Computed values

Compound, Space group, System, Theory, Remark, Result, observed
Na2O, Pnma, uniaxial [100] strain of +3%, DFT-PBE, -, volume 14 Å³ per atom, unstrained Na2O (Fm-3m): volume 14.25 Å³/atom (diffraction)
wurtzite SiC, -, -, GFN1-xTB (tight binding), -, energy relative to the R3m structure 23.85 meV/atom, -
K2PbO3, Cmcm, -, DFT-PBEsol, -, density 4.941 g/cm³; mean distance to the nearest neighbour 2.257 Å; lattice constant a 10.47 Å; lattice constant b 7.131 Å; lattice constant c 6.002 Å; mean distance from the K site to its 5 nearest neighbours 2.798 Å, -
MnHg2O3, Pmmn, -, PBE+U, -, net moment 0.0 μB per atom, -
K3LiFe2F9, P4/mmm, -, PBE+U, -, energy of formation -2.9 eV per atom, -
ordered NbAs0.25P0.75, Cc, Cc atomic arrangement with 50% mixed pairs, HSE03, "doubtful: the step to a band edge, which was taken from another method's bands, may not hold here", calculated band gap 0.0 eV, -
ZrPtGe, P-43m, -, DFT-PBEsol, -, energy of formation -0.6 eV per atom, -
TaNi3, Pmmn, uniaxial [001] strain of -2.4%, DFT-PBEsol, -, lattice constant a 4.225 Å; lattice constant b 5.087 Å; lattice constant c 4.385 Å; density 12.58 g/cm³; mean distance to the nearest neighbour 2.471 Å; shortest distance from Ni to its first shell of neighbours 2.458 Å, "TaNi3 (Pmmn): a = 4.25, b = 5.114, c = 4.542 Å (diffraction, on the paper's own axes)"
Ag2S, Cmcm, -, MACE-MPA-0 (machine-learned potential), doubtful: it relaxed to a cell whose proportions differ from the given one's by over 8%, volume 23 Å³ per atom, Ag2S (P21/c): volume 17.97 Å³/atom (diffraction)
BAlNSb, P3m1, at 4 GPa, DFT-r2SCAN, -, calculated band gap 0.0 eV, -
In2AsP, P-4m2, -, DFT-PBE, -, volume 28 Å³ per atom, -
β-Ga2Se3, Cc, -, DFT-PBE, -, calculated smallest direct gap 1.019 eV, "band gap 1.98 eV (β, 300 K, electrical)"
ScGa2B3N6, Cm, -, HSEsol, -, calculated band gap 3.7 eV, -
ScBi2FeO6, R3, (0001) plane strained biaxially by +0.75%, LDA+U, not the ground state, largest spin moment on one atom 4.202 μB, -
HfTiPtSe6, P3m1, -, r2SCAN+rVV10, -, calculated band gap 0.0 eV, -
InGaAlP3, P3m1, -, RPBE, -, hole mass (harmonic mean over directions) 0.252 m_e; shear modulus (Hill average) 40.29 GPa; Young's modulus (Hill average) 100.7 GPa; elastic constant C11 126.1 GPa; elastic constant C12 39.22 GPa, -
Sn2Zn3O5, Imm2, -, DFT-HSE06, -, calculated smallest direct gap 3.004 eV, -
BaPbZrHfO6, Pmmm, with the lattice vectors of BaPbZrTiO6, DFT-PBE, -, calculated band gap 3.5 eV, -
LiFe2ZnAs2, P4mm, -, DFT-PBE, -, lattice constant a 3.880 Å; lattice constant c 5.719 Å; density 6.438 g/cm³; mean distance to the nearest neighbour 2.418 Å; shortest distance from Fe to its first shell of neighbours 2.345 Å; longest distance from Fe to its first shell of neighbours 2.744 Å, -
NaLaHf2O6, I-42m, -, DFT-r2SCAN, -, volume 13 Å³ per atom, -
PbZnSSe, Pmm2, -, PET-OMat-S (machine-learned potential), -, volume 27 Å³ per atom, -
CoNiB2, P4/mmm, -, DFT-PBE, -, net moment 0.2 μB per atom, -
Sn3GeO8, Pmm2, -, SevenNet-l3i5 (machine-learned potential), -, energy of formation -1.6 eV per atom, -
Mn2PtPd, Pmmm, -, revPBE, not the ground state, density of states within about 0.2 eV of the Fermi level 0.368 states/eV per atom; mean Fermi velocity 6.286 10⁵ m/s; spin polarisation near the Fermi level -26.02 %; largest spin moment on one atom 4.031 μB, "Mn2PtPd (L1_0 (CuAu-I type), Pt/Pd disordered, P4/mmm): ordered moment 4.093 μB (for Mn, 296 K, neutron powder diffraction)"